MnV2 [I41/amd] by WC => magnetization M 0.5 Bohr magnetons per atom
CaVZnF6 [P312] by r2SCAN+D3(BJ) => magnetization M 0.3 Bohr magnetons per atom
TiVSeTe3 [P3m1] by r2SCAN+rVV10 => magnetization M 0.2 Bohr magnetons per atom
Ca4CdCuO6 [C2/m] by WC (remark: doubtful: the run may have ended in a false, metastable or unconverged electronic or spin state) => magnetization M 0.0 Bohr magnetons per atom
CrPtS2 [R-3m] by LDA => magnetization M 0.1 Bohr magnetons per atom
VIr [Pm-3m] by AM05+SOC => magnetization M 0.8 Bohr magnetons per atom
stannite Cu2MnSnS4 [I-42m], +1% biaxial strain in the (110) plane by r2SCAN => magnetization M 0.6 Bohr magnetons per atom; vs lab value: unstrained Cu2MnSnS4 (I-42m): saturation moment per atom 0.5875 μB (in a saturating field, 1.4 K, vibrating-sample magnetometry)
HfVPtS6 [P3m1] by rVV10 => magnetization M 0.1 Bohr magnetons per atom
SrIr2O6 [P-31m], +5.4% shear strain between [11-20] and [1-100] by r2SCAN => magnetization M 0.2 Bohr magnetons per atom
TaAuPtNi [I-4m2], on the lattice of TaIrPtNi by LDA => magnetization M 0.0 Bohr magnetons per atom
CeHCl2 [P63/mmc] by r2SCAN+D3(BJ) (remark: doubtful: the cell isn't fully relaxed) => magnetization M 0.2 Bohr magnetons per atom
AuRh [P-6m2] by HSE06 => magnetization M 0.7 Bohr magnetons per atom
Pt3Rh [P-6m2], on the lattice of Pt3Au by HSE06 => magnetization M 0.8 Bohr magnetons per atom
MoVSe4 [P-6m2] by rVV10 => magnetization M 0.2 Bohr magnetons per atom
Pt7Ni2 [P-31m], +2.4% biaxial strain in the (11-20) plane, other dimensions held by HSE12s => magnetization M 0.6 Bohr magnetons per atom
Sm2O2S [P-3m1] by r2SCAN => magnetization M 2.0 Bohr magnetons per atom
Y2FeNi [P4/mmm] by optB88-vdW => magnetization M 0.4 Bohr magnetons per atom
Fe3Ir4Ga [P4/mmm] by PBEsol => magnetization M 1.5 Bohr magnetons per atom
CoFe2Cu2 [P2/m] by PBEsol => magnetization M 1.3 Bohr magnetons per atom
VNi2Si2 [I4/mmm] by r2SCAN+SOC => magnetization M 0.2 Bohr magnetons per atom
Ca2FeO3 [P-3m1] by PBEsol+U => magnetization M 0.7 Bohr magnetons per atom
D019 Fe3Sn [P63/mmc] by WC => magnetization M 1.7 Bohr magnetons per atom; vs lab value: saturation moment per atom 1.7 μB (single crystal, 2 K, SQUID magnetometry)
MnCN2 [R-3m] by revPBE0 => magnetization M 0.0 Bohr magnetons per atom
Sr2FeTaO6 [Fm-3m] by WC (remark: not the ground state) => magnetization M 0.5 Bohr magnetons per atom